Calculated properties

Q: What does DFT-PBE give for Na4OI2 (I4/mmm)?
A: The density is 3.36 g/cm³, the energy above competing phases is -14 meV/atom and the cohesive energy is 2.72 eV/atom.

Q: What does r²SCAN+U give for vanadium(III) oxyfluoride (Pmn21)?
A: The spin polarisation of a current along its best direction is 0.0 %, the largest altermagnetic splitting is 0.00 eV, the mean altermagnetic splitting is 0.000 eV and the lead of the best altermagnetic order over the best other is -103.9 meV per magnetic atom.

Q: What does DFT-r2SCAN give for AsCuO4 (C2/c) (element: Li)?
A: The mean binding energy of Li in the voids is 4.43 eV per atom, the mean voltage on filling with Li is 4.43 V, the swelling on filling with Li is 3.1 %, the Li atoms taken up per formula unit is 1 and the energy above rivals once filled with Li is 4 meV per atom.

Task: estimate the DFT-PBE result for vanadium(IV) oxide(M).
Answer: volume 9.9 Å³ per atom
Experimentally, it has a volume of 9.84 Å³/atom (diffraction).

Task: estimate the r²SCAN+U result for AgF6FeNa2 (Fm-3m).
Answer: density 3.52 g/cm³

Q: What does GW (G0W0 from HSE06) give for Br2Cl4TeTl2 (I4/m)?
A: The calculated band gap is 3.76 eV.

Q: What does r²SCAN+U give for FeLiNiO8V2 (P-1)?
A: The energy of formation is -2.08 eV per atom.

Q: What does DFT-PBE give for Sc2BeB5 (R-3m)?
A: The shear modulus is 190 GPa and the Young's modulus is 427 GPa.